Computed values

According to GGA-PBEsol, a Ti2CN(11-20) slab (#166) (4.5 Å thick layer) has a work function φ of 3.54 eV.
At the optB88-vdW level, B3 aluminium arsenide shows an atomic volume of 23.5 Å^3/atom. In the lab, AlAs (F-43m) shows a volume of 22.67 Å³/atom (diffraction).
At the GGA-PBE level, the (11-20) surface of hcp Fe (P63/mmc) (4.9 Å film) (remark: doubtful) shows an electronic density of states near the Fermi level (within about 0.2 eV) of 2.183 states/eV per atom.
At the WC level, gallium replacing silicon (Ga_{Si}) in MoSi (#198) (25% Ga doping) (remark: doubtful: the average over energy may be far from the value at the Fermi level itself, and can even change the other way) shows an electronic density of states near the Fermi level (within about 0.4 eV) of 0.606 states/eV per atom.
At the GGA-PBEsol level, aluminum replacing magnesium (Al_{Mg}) in ordered CsMgBr1.5I1.5 (#187) (1 out of 6) shows an energy of substitution of 2.53 eV.
According to HSE06 hybrid DFT, a rock-salt sodium bromide(110) slab (#225) (8.4 Å thick layer) has an ionization energy of 6.90 eV.
At the GGA-PBEsol level, P substituting for S (site 1 of 3) in Cd5BeS3Se3 (P3m1) (1 in 12) (remark: doubtful: the moment doesn't fit the electron count, so bands are partly filled on this k-mesh) shows a net spin magnetisation per cell of 0.556 Bohr magnetons and a maximum local spin moment of 0.122 Bohr magnetons.
According to GGA-PBE, CsRbSnBr3I3 (#5) has an electron band mass of 0.23 mₑ.
At the PET-OMat-S (machine-learned potential) level, WSBr (#216) shows an atomic volume of 21.5 Å^3/atom.
At the GGA-PBEsol level, a L12 Ni3Fe(111) slab (#221) (8.1 Å thick layer) shows a work function φ of 5.16 eV.
According to GGA-PBEsol, FeCoSi4 (#12) has a unit-cell parameter a of 12.49 Å, a lattice constant b of 3.759 Å, a lattice constant c of 6.541 Å, a density ρ of 4.987 g/cc and an interaxial angle β in the conventional cell of 100.1 degrees.
At the PET-OMat-S (machine-learned potential) level, the (11-20) surface of NiZnSn2 (P-3m1) (6.2 Å film) shows a specific surface energy of 0.78 J m-2.
According to r2SCAN meta-GGA, cadmium replacing gallium (Cd_{Ga}) in ordered Ga0.5Al0.5As0.5Sb0.5 (#25) (1 out of 8) (remark: doubtful) has an energy of substitution of 0.82 eV.
According to DFT-LDA, mercury replacing aluminum (Hg_{Al}) (site 1 of 2) in InGaAlP3 (#156) (1 out of 6) has an energy of substitution of 2.09 eV.
At the HSE06@PBE level, CuPt-ordered GaP0.5As0.5 shows a calculated electronic band gap of 1.01 eV. In the lab, GaP0.5As0.5 (alloy, F-43m) shows a band gap of 2.0 eV (300 K).
According to PBE+D3(BJ), a two-dimensional crystal of platinum disulphide (PtS2) (#164) (N = 4 layers) has an EA of 4.87 eV.
At the HSE06 hybrid DFT level, TeSe (#3) (remark: doubtful: it includes the strain energy of another functional's geometry) shows a ΔE_mix vs. P3121 Te and P3121 Se of 18.93 meV atom⁻¹.
At the GGA-PBEsol level, an ordered Mg0.5Zn0.5Te(11-20) slab (#156) (4.4 Å thick layer) shows an EA of 3.01 eV.
At the PET-MAD-S 1.6+D3(BJ) (machine-learned potential) level, a two-dimensional crystal of ordered MoS1.5Se0.5 (#11) (thickness 1 layer) shows an energy of cleavage of 0.44 J m-2.
At the GGA-PBEsol level, ordered TiSi0.5Ge1.5 (#5) (remark: doubtful: it includes the strain energy of another functional's geometry) shows an E_f of -0.53 eV per atom.
At the optB88-vdW level, a two-dimensional crystal of CdI2-type platinum(IV) selenide (thickness 1 layer) shows an ionization energy of 5.91 eV.
According to vdW-DF-cx, a Li5Bi(10-10) slab (#155) (9.1 Å thick layer) has an electronic density of states near the Fermi level (within about 0.2 eV) of 0.372 states/eV per atom.
At the GGA-PBEsol level, an orthorhombic perovskite lanthanum scandium oxide(001) slab (5.6 Å thick layer) shows a specific surface energy of 1.21 J m-2.
At the GGA-PBE level, the (0001) surface plane of low quartz (silicon(IV) oxide) (9.1 Å thick layer) shows an EA of 4.73 eV. Experiment gives SiO2 (phase not stated) an electron affinity of 0.9 eV.
According to GGA-PBEsol, Mg2CdZn3O6 (#157) has an atomic volume of 12.4 Å^3/atom.
At the r2SCAN meta-GGA level, the (110) surface of TiTaSi4 (F222) (4.1 Å film) shows a specific surface energy of 2.26 J m-2.
According to r²SCAN+D3(BJ)-ATM, alpha-elemental tin has an electronic density of states near the Fermi level (within about 0.4 eV) of 0.056 states/eV per atom.
At the PBE+D3(BJ) level, ordered BiSbTe0.25Se2.75 (#6) shows a mean nearest-neighbour (NN) distance of tellurium for a coordination number of 3 of 2.979 Å and a mean nearest-neighbour (NN) distance of selenium for a coordination number of 3 of 2.902 Å.
According to GGA-PBE, VNbS4 (Cmmm) has an electronic density of states near the Fermi level (within about 0.2 eV) of 0.649 states/eV per atom.
At the revPBE level, a neutral zirconium-on-hafnium antisite defect (Zr_{Hf}) (site 2 of 2) in ordered Hf0.75Zr0.25O2 (#111) (supercell of 24 atoms) shows a calculated widest band gap in the vicinity of the Fermi level of 4.327 eV and a calculated energy separation between the highest filled and lowest empty states of 4.327 eV.
According to HSE06@PBE, a Na3AlGeSe(010) slab (#46) (13.8 Å thick layer) has an ionization energy of 2.87 eV.
According to SevenNet-l3i5+D3(BJ) (machine-learned potential), the (010) surface of AgAlO2 (Pna21) (6.9 Å film) has a specific surface energy of 1.61 J m-2.